| Compound | Symmetry | Case | Method | Remark | Result | measured |
|---|---|---|---|---|---|---|
| KScZr2O6 | Amm2, No. 38 | - | DFT (LDA) | - | hole conductivity effective mass (directional harmonic mean) 1.792 mₑ | - |
| BaCd2CTe | P3m1, No. 156 | - | DFT (LDA) | - | volume 24 Å3/atom | - |
| Ta2W | Fmmm, No. 69 | +1.5% uniaxial strain along [100] | PBEsol+SOC | - | D(E) averaged from about 0.2 eV below to about 0.2 eV above EF 0.922 states/eV per atom; mean Fermi velocity ⟨vF⟩ 5.477 10⁵ m/s | - |
| Rb2PbO3 | Cmcm, No. 63 | - | DFT-r2SCAN | - | volume 20 Å3/atom | Rb2PbO3 (Cmc21): volume 20.34 Å³/atom (diffraction) |
| CuNiCrF6 | P321, No. 150 | - | DFT-r2SCAN | - | largest local spin magnetic moment μ_spin 3.040 Bohr magnetons | - |
| ScZn2Se3F | P-6m2, No. 187 | at 8 GPa | PET-OMAD-S (machine-learned potential) | - | volume 16 Å3/atom | - |
| AgCu7O4 | P2/m, No. 10 | +0.75% biaxial strain in the (010) plane | DFT-PBEsol | - | volume 13 Å3/atom | - |
| HfTi2VO8 | P2 | - | DFT-PBE | doubtful: it includes the strain energy of another functional's geometry | heat of formation -3.1 eV atom⁻¹ | - |
| ordered Sb2Se1.5Te1.5 | P-1, No. 2 | +2% biaxial strain in the (001) plane, other dimensions held | r2SCAN+D3(BJ) | - | ⟨dNN⟩ 2.889 Å; minimum first-shell coordination distance d_min of Se 2.773 Å; distance from Se to its farthest first-shell neighbor 3.168 Å | - |
| TiW2B6 | R-3m, No. 166 | - | SevenNet-l3i5 (machine-learned potential) | - | second-order elastic constant C11 425.1 GPa; second-order elastic constant C12 230.2 GPa; second-order elastic constant C13 181.4 GPa; second-order elastic constant C33 296.0 GPa; second-order elastic constant C44 -63.21 GPa | - |
| In5NP2As2 | R3m, No. 160 | - | MACE-MPA-0 (machine-learned potential) | - | heat of formation -0.1 eV atom⁻¹ | - |
| YScInN3 | I4mm | +4.5% biaxial strain in the (110) plane | PET-OMat-S (machine-learned potential) | - | volume 14 Å3/atom | - |
| Ge2Ga2Te5 | P-3m1, No. 164 | - | DFT (LDA) | - | D(E) averaged from about 0.2 eV below to about 0.2 eV above EF 0.387 states/eV per atom | - |
| scheelite HfGeO4 | - | - | DFT-PBEsol | without LO-TO splitting | maximum zone-center phonon frequency (no LO-TO splitting) 770 1/cm | - |
| NbMo3N4 | C2/m, No. 12 | +1% biaxial strain in the (010) plane | DFT (LDA) | - | D(E) averaged from about 0.4 eV below to about 0.4 eV above EF 0.454 states/eV per atom | - |
| Sn2CGe | P-4m2, No. 115 | - | DFT-PBE | - | heat of formation 0.6 eV atom⁻¹ | - |
| MoC | P6_3/mmc, No. 194 | on the lattice of MoN | DFT (LDA) | - | D(E) averaged from about 0.2 eV below to about 0.2 eV above EF 0.343 states/eV per atom; mean Fermi velocity ⟨vF⟩ 4.405 10⁵ m/s | - |
| FeCo2Au4 | R-3m, No. 166 | - | DFT-PBE | - | D(E) averaged from about 0.2 eV below to about 0.2 eV above EF 1.060 states/eV per atom; spin polarisation in the vicinity of the Fermi level -72.75 %; largest local spin magnetic moment μ_spin 2.925 Bohr magnetons | - |
| ordered GaP0.4As0.4Sb0.2 | R3m, No. 160 | - | GFN1-xTB (tight binding) | without LO-TO splitting | maximum zone-center phonon frequency (no LO-TO splitting) 321 1/cm | - |
| Lu2CH2 | I-4m2, No. 119 | - | HSE06@PBE | - | theoretical band-gap energy 1.1 eV | - |
| hcp Rh | - | +2.4% uniaxial strain along [11-20] | GFN1-xTB (tight binding) | - | volume 14 Å3/atom | unstrained Rh (Fm-3m): volume 13.75 Å³/atom (diffraction) |
| MgSnN2 | Ima2, No. 46 | - | PET-OMat-S (machine-learned potential) | without LO-TO splitting | maximum zone-center phonon frequency (no LO-TO splitting) 748 1/cm | - |
| ordered PbS0.25Se0.75 | P-6m2, No. 187 | - | DFT-r2SCAN | - | theoretical band-gap energy 1.5 eV | - |
| TaNb3C3 | R3m, No. 160 | +1.5% biaxial strain in the (0001) plane | DFT-PBE | - | D(E) averaged from about 0.2 eV below to about 0.2 eV above EF 0.377 states/eV per atom; strain energy per atom 9.031 meV per atom; mean biaxial stress (tension positive) 7.448 GPa | - |
| ordered ZrS1.25Se0.75 | - | 2D sheet, +3.2% biaxial strain in its plane | GFN1-xTB (tight binding) | - | hole conductivity effective mass (directional harmonic mean) 1.600 mₑ; strain energy per atom 16.39 meV per atom; average in-plane stress (tensile positive) 1.835 N/m | - |
| Bi2O3 | Fdd2, No. 43 | +2% biaxial strain in the (010) plane, other dimensions held | DFT-PBEsol | - | ⟨dNN⟩ 2.202 Å; minimum first-shell coordination distance d_min of O 2.198 Å | - |
| γ-InSe | R3m, No. 160 | +1% biaxial strain in the (0001) plane, other dimensions held | PBE+D3(BJ) | - | theoretical band-gap energy 0.2 eV | unstrained InSe (γ, R3m): band gap 1.29 eV |
| tetragonal WSi2 | I4/mmm, No. 139 | +1% uniaxial strain along [001] | DFT-PBEsol | without LO-TO splitting | maximum zone-center phonon frequency (no LO-TO splitting) 435 1/cm | WSi2 (I4/mmm): highest zone-centre phonon 450 cm⁻¹ (film, Raman scattering) |
| BaSr2Sn3O9 | P4/mmm, No. 123 | +0.8% biaxial strain in the (001) plane | PET-OMAD-S+D3(BJ) (machine-learned potential) | - | volume 13 Å3/atom | - |
| BaHfPt2 | Amm2 | - | SCAN | doubtful: it includes the strain energy of another functional's geometry | heat of formation -0.8 eV atom⁻¹ | - |
| Fe2PtPd3Ni6 | Pmm2, No. 25 | - | SCAN | - | volume 12 Å3/atom | - |
| Sn2GePb | Pm, No. 6 | - | DFT-PBEsol | - | heat of formation 0.2 eV atom⁻¹ | - |